Simulation summary

| formula | space group | functional | result | experiment |
|---|---|---|---|---|
| LiZn$_2$ intermetallic | P6$_3$/mmc, hexagonal | r2SCAN+rVV10 | total magnetic moment per atom 0.00 μB per atom | - |
| yttrium nickel hydride (YNiH$_4$) | Cmcm, orthorhombic | r2SCAN | atomic volume 8.2 A^3/atom | - |
| Bi$_2$HgTe$_2$Se$_2$ | R$\bar{3}$m, rhombohedral | r2SCAN with spin-orbit coupling | r²SCAN bandgap E$_g$ with SOC 0.00 eV | - |
| KNaTlPO$_4$ | P2$_1$/m, monoclinic | HSE06 | calculated min. direct gap 5.25 eV | - |
| alpha-tin(II) oxide | P4/nmm, tetragonal | optB86b-vdW | atomic volume 17.7 A^3/atom | volume = 17.46 Å³/atom (diffraction) |
| HgCl$_2$ (corrosive sublimate) | Pnma, orthorhombic | r2SCAN+D4 | total magnetic moment per atom 0.00 μB per atom | - |
| sodium gold selenide (NaAuSe) | Pnma, orthorhombic | HSE06 | calculated min. direct gap 2.62 eV; calculated band gap with SOC 2.28 eV | - |
| vanadium molybdenum boride (VMoB$_2$) | Amm2, orthorhombic | LDA | TDDFT absorption depth at 30.4 nm 11.2 nm; TDDFT absorption depth at 58.4 nm 6.4 nm; 30.4 nm reflectivity calculated with time-dependent DFT 1.25 %; 58.4 nm reflectivity calculated with time-dependent DFT 35.7 % | - |
| calcium cadmium arsenide (CaCd$_2$As$_2$) | P$\bar{3}$m1, trigonal | DD-RSH-CAM with spin-orbit coupling | calculated band gap 0.96 eV | - |
| ThSe$_2$ (thorium(IV) selenide) | Amm2, orthorhombic | r2SCAN | electronic part of the relative permittivity (ε$_{el}$) 10.02; frequency of the lowest-lying optical mode 31 cm-1; maximum phonon frequency ω$_{max}$ at Γ (with NAC) 225 cm-1; total hyperbolic bandwidth 120 cm-1; ω$_{min}$ of the polar optical modes 39 cm-1 | - |
| Lu$_2$SnC MAX phase | - | r2SCAN+rVV10 | volumetric mass density 9.85 g/cm³; energy relative to the most stable decomposition products -56 meV/atom; E$_{coh}$ per atom 5.84 eV per atom; density of states at the Fermi level 0.29 per eV per atom | - |
| Li$_2$Ga$_2$Te$_3$S | C2, monoclinic | HSE06 | calculated min. direct gap 2.75 eV; calculated band gap with SOC 2.55 eV | - |